crystal, symmetry, functional, static k value, expt.
HoO(IO3), Pca21, r2SCAN+D4, 13.4, -
hexagonal ZnS, -, r2SCAN, 8.4, "ZnS (sphalerite, F-43m): static permittivity 7.9 (above 1 MHz)"
tetragonal scheelite BiVO4, -, r2SCAN, 74.9, "BiVO4 (C2/c): static permittivity 68 (polycrystal, microwave measurement at 5 GHz)"
rhombohedral Zn2ScSbO6, "R3, rhombohedral", r2SCAN, 18.5, -
triclinic WMoO6, "P1, triclinic", r2SCAN+rVV10, 28.1, -
orthorhombic Na2AgSb, "Cmcm, orthorhombic", r2SCAN+rVV10, 15.8, -
cubic antiperovskite Mg3SbN, -, r2SCAN+rVV10, 24.4, -
BaSiTeO6, P312, r2SCAN, 9.4, -
tetragonal MgSb2O6, "P42/mnm, tetragonal", r2SCAN, 10.0, -
K3Be2F7, P21/c, r2SCAN+rVV10, 4.5, -
FeOCl-type HfNCl, -, r2SCAN+D4, 14.8, -
Ba3TeO6, R-3, r2SCAN, 16.6, -
monoclinic Li4Ge3Te6, "C2, monoclinic", r2SCAN+rVV10, 39.9, -
orthorhombic Zr2MoO4(PO4)2, "Pbcn, orthorhombic", r2SCAN, 9.4, -
rhombohedral Li2TiWO6, "R3, rhombohedral", PBEsol, 42.1, -
monoclinic RbVB2O6, "Cc, monoclinic", r2SCAN, 8.5, -
rhombohedral RbIO3, "R3m, rhombohedral", r2SCAN+rVV10, 7.3, -
monoclinic Tl2Cu2ThTe4, "C2/m, monoclinic", r2SCAN+rVV10, 24.0, -
rhombohedral LiCdInS2, "R3m, rhombohedral", r2SCAN, 17.2, -
hexagonal BaAl(BO3)F2, "P-62c, hexagonal", r2SCAN, 8.9, -
monoclinic KNbWO6, "Cc, monoclinic", r2SCAN, 92.2, -
orthorhombic Nd14Ti15O39S12, "Pmm2, orthorhombic", r2SCAN, 94.8, -
tetragonal Li2CdSnS4, "I-42m, tetragonal", r2SCAN, 7.8, -
orthorhombic Na2LiAlF6, "Ibca, orthorhombic", r2SCAN+rVV10, 8.9, -
monoclinic HBO2, "Cc, monoclinic", r2SCAN, 5.8, "HBO2 (HBO2-II, P21/c): static permittivity 4.21 (ceramic, 94.7% dense, cold sintered, microwave frequency)"
CaF2, Fm-3m, HSE06, 7.7, "static permittivity 6.81 (fluorite, at 1 MHz)"
M-YNbO4, -, HSE06, 19.8, -
LiBeSi2P, P3m1, r2SCAN, 13.9, -
orthorhombic BaCaCdSb2, "Cmc21, orthorhombic", r2SCAN+rVV10, 17.7, -
Ga2O3, R3m, r2SCAN+rVV10, 19.1, Ga2O3 (C2/m): static permittivity 10 (approximate)
antiperovskite Ca3BiN, Pm-3m, r2SCAN, 24.1, -
cubic Cs2LiScCl6, "Fm-3m, cubic", r2SCAN+rVV10, 9.8, -